Simulation summary

HfTi2N3 (space group P2/m)
functional: PBE
length of lattice vector a: 5.345 Å
lattice parameter b: 3.089 Å
cell length c: 7.543 Å
ρ: 8.432 g/cm^3
mean nearest-neighbour distance: 2.159 Å
∠(a, c) of the conventional cell: 90.08 degrees

thortveitite-type In2Ge2O7 (space group C2/m), at 5 GPa
functional: PBE
length of lattice vector a: 6.704 Å
lattice parameter b: 8.807 Å
cell length c: 4.951 Å
ρ: 5.653 g/cm^3
mean nearest-neighbour distance: 1.823 Å
experiment: In2Ge2O7 (C2/m): a = 6.647, b = 8.773, c = 4.918 Å (300 K, X-ray diffraction, on the paper's own axes)

magnesium metasilicate (MgSiO3) (space group Cm, #8), (100) in-plane biaxial strain of +0.75%
functional: PBEsol
length of lattice vector a: 12.01 Å
lattice parameter b: 2.834 Å
cell length c: 6.032 Å
ρ: 3.372 g/cm^3
mean nearest-neighbour distance: 1.747 Å
smallest first-neighbour distance of magnesium: 1.825 Å
experiment: unstrained MgSiO3 (enstatite, Pbca): density = 3.2 g/cm³ (approximate value)

1T-niobium(IV) selenide, (0001) in-plane biaxial strain of -2%
functional: PBE+D3(BJ)
length of lattice vector a: 3.358 Å
cell length c: 6.174 Å
ρ: 6.909 g/cm^3
mean nearest-neighbour distance: 2.585 Å
smallest first-neighbour distance of niobium: 2.585 Å
maximum distance from Nb to its first-shell neighbors: 2.585 Å
experiment: unstrained NbSe2 (1T, P-3m1): a = 3.53, c = 6.29 Å; unstrained NbSe2 (hexagonal, P63/mmc): density = 6.3 g/cm³ (298 K)

L12 InLa3 (space group Pm-3m, #221)
functional: PBE
length of lattice vector a: 5.077 Å
ρ: 6.743 g/cm^3
mean nearest-neighbour distance: 3.590 Å
experiment: a = 5.085 Å (diffraction)

BaO6PbSn2 (space group Pmm2, #25), under an applied pressure of 16 GPa
functional: PBE
length of lattice vector a: 4.037 Å
lattice parameter b: 8.059 Å
cell length c: 4.039 Å
ρ: 8.565 g/cm^3
mean nearest-neighbour distance: 2.154 Å
smallest first-neighbour distance of tin: 2.001 Å

BInP2 (space group R3m, #160), (10-10) in-plane biaxial strain of -1.5%
functional: PBE
length of lattice vector a: 3.709 Å
cell length c: 37.17 Å
ρ: 4.281 g/cm^3
mean nearest-neighbour distance: 2.154 Å
smallest first-neighbour distance of indium: 2.432 Å
maximum distance from In to its first-shell neighbors: 2.517 Å

N8Nb5Ta3 (space group P3m1, #156), uniaxially strained by +1% along [0001]
functional: r²SCAN
length of lattice vector a: 2.943 Å
cell length c: 23.29 Å
ρ: 10.64 g/cm^3
mean nearest-neighbour distance: 2.234 Å
smallest first-neighbour distance of nitrogen: 2.229 Å
maximum distance from N to its first-shell neighbors: 2.246 Å

copper zinc tin sulphide (Cu2ZnSnS4) (space group I-42m, #121)
functional: PBEsol
length of lattice vector a: 5.374 Å
cell length c: 10.77 Å
ρ: 4.693 g/cm^3
mean nearest-neighbour distance: 2.301 Å
experiment: a = 5.433, c = 10.837 Å (powder X-ray diffraction), density = 4.567 g/cm³ (kesterite, powder, X-ray density, X-ray diffraction)

Ca2O6SSe (space group Pmn21, #31), (001) in-plane biaxial strain of +3.6%
functional: PBE
length of lattice vector a: 8.754 Å
lattice parameter b: 6.894 Å
cell length c: 4.993 Å
ρ: 3.165 g/cm^3
mean nearest-neighbour distance: 1.788 Å
smallest first-neighbour distance of selenium: 1.719 Å

GeSiTi2 (space group C2/m, #12), (001) in-plane biaxial strain of +2%
functional: PBEsol
length of lattice vector a: 5.779 Å
lattice parameter b: 7.687 Å
cell length c: 2.798 Å
ρ: 5.350 g/cm^3
mean nearest-neighbour distance: 2.636 Å
smallest first-neighbour distance of germanium: 2.636 Å

CoHg4O5 (space group C2/m, #12)
functional: PBE+U
length of lattice vector a: 6.012 Å
lattice parameter b: 3.395 Å
cell length c: 15.60 Å
∠(a, c) of the conventional cell: 98.10 degrees

C14 TiZn2 (space group P63/mmc, #194)
functional: PBEsol
length of lattice vector a: 4.987 Å
cell length c: 8.025 Å
ρ: 6.866 g/cm^3
mean nearest-neighbour distance: 2.587 Å
minimum nearest-neighbour distance for Zn: 2.412 Å
experiment: a = 5.074, c = 8.227 Å (hexagonal)

KLiNb2O6 (space group R3m, #160), (0001) in-plane biaxial strain of -1.6%
functional: r²SCAN
length of lattice vector a: 5.665 Å
ρ: 3.595 g/cm^3
mean nearest-neighbour distance: 1.916 Å
smallest first-neighbour distance of oxygen: 1.797 Å
(0001) out-of-plane strain: 0.591 %

silver aluminium oxide (AgAlO2) (space group R-3m, #166)
functional: r²SCAN
length of lattice vector a: 2.859 Å
cell length c: 17.67 Å
ρ: 6.644 g/cm^3
mean nearest-neighbour distance: 2.080 Å
experiment: a = 2.89, c = 18.27 Å (3-layer polytype, powder)

As2I2InTa (space group Pm, #6), under an applied pressure of 1 GPa
functional: PBE+D3(BJ)
length of lattice vector a: 6.065 Å
lattice parameter b: 3.816 Å
cell length c: 6.841 Å
ρ: 7.335 g/cm^3
mean nearest-neighbour distance: 2.701 Å
average In-site bond length (3 nearest neighbors): 2.692 Å

BaFe2P2I2 (space group Immm), no spin
functional: PBEsol
length of lattice vector a: 5.265 Å
lattice parameter b: 6.798 Å
cell length c: 10.04 Å
ρ: 5.222 g/cm^3
mean nearest-neighbour distance: 2.356 Å

h-YFO (space group P63/mmc, #194), without spin polarization
functional: r²SCAN
length of lattice vector a: 3.400 Å
cell length c: 11.83 Å
ρ: 5.404 g/cm^3
mean nearest-neighbour distance: 1.973 Å
experiment: YFeO3 (P63/mmc): a = 3.51, c = 11.759 Å (Rietveld refinement of powder diffraction); YFeO3 (perovskite, Pnma): density = 5.667 g/cm³ (from unit-cell volume)

C2SiW (space group P3m1, #156), under an applied pressure of 16 GPa
functional: PBEsol
length of lattice vector a: 3.027 Å
cell length c: 21.75 Å
ρ: 9.082 g/cm^3
mean nearest-neighbour distance: 1.902 Å
smallest first-neighbour distance of silicon: 1.844 Å
maximum distance from Si to its first-shell neighbors: 1.868 Å

CN3Ta2W2 (space group Imm2, #44)
functional: r²SCAN
length of lattice vector a: 2.932 Å
lattice parameter b: 11.44 Å
cell length c: 5.057 Å
ρ: 15.34 g/cm^3
mean nearest-neighbour distance: 2.196 Å
smallest first-neighbour distance of carbon: 2.182 Å

In2LuPt (space group P4/mmm, #123)
functional: PBEsol
length of lattice vector a: 4.232 Å
cell length c: 4.524 Å
ρ: 12.29 g/cm^3
mean nearest-neighbour distance: 2.992 Å

Ta3NbSe16I2 (space group F222)
functional: PBEsol
length of lattice vector a: 12.76 Å
lattice parameter b: 13.31 Å
cell length c: 13.38 Å
ρ: 6.295 g/cm^3
mean nearest-neighbour distance: 2.523 Å
smallest first-neighbour distance of tantalum: 2.582 Å

Hf4ZrC5 (space group R-3m), +1% biaxial strain in the (0001) plane
functional: PBE
length of lattice vector a: 3.328 Å
cell length c: 40.14 Å
ρ: 11.20 g/cm^3
mean nearest-neighbour distance: 2.338 Å
smallest first-neighbour distance of carbon: 2.335 Å
maximum distance from C to its first-shell neighbors: 2.358 Å

In3N7Sc4 (space group R-3m, #166), (0001) in-plane biaxial strain of +2%
functional: PBE
length of lattice vector a: 3.324 Å
cell length c: 54.77 Å
ρ: 5.915 g/cm^3
mean nearest-neighbour distance: 2.304 Å
smallest first-neighbour distance of indium: 2.353 Å
maximum distance from In to its first-shell neighbors: 2.359 Å